First-principles data

1. C6Si5W (space group P3m1): MS-B86bl V/N 10.9 A^3/atom
2. KLiSe (space group Pnma): GGA-PBEsol V/N 23.2 A^3/atom; vs experiment: KLiSe (P4/nmm): volume = 24.62 Å³/atom (diffraction)
3. BiLiSSe (space group R3m): r²SCAN V/N 22.9 A^3/atom
4. Br4LiNaSr (space group Cm), external pressure of 2 GPa: HSE V/N 28.7 A^3/atom
5. La2AgIn3 (space group P3m1), at 1.5 GPa: LDA V/N 25.1 A^3/atom
6. InPt2SbTi2 (space group I-42d): GGA-PBEsol V/N 19.5 A^3/atom
7. CdF6MgRb2 (space group Fm-3m): r2SCAN+SOC V/N 15.1 A^3/atom
8. BrF2K (space group P6_3/mmc): GGA-PBEsol V/N 23.8 A^3/atom
9. HgPb3Te4 (space group P4/mmm): GFN1-xTB (tight binding) V/N 29.6 A^3/atom
10. GaHNaSb (space group P3m1): r²SCAN V/N 21.6 A^3/atom
11. HgZnSeS (space group Cc): GGA-PBEsol V/N 23.6 A^3/atom
12. Ga2SbTe4 (space group I4/m): LDA V/N 28.7 A^3/atom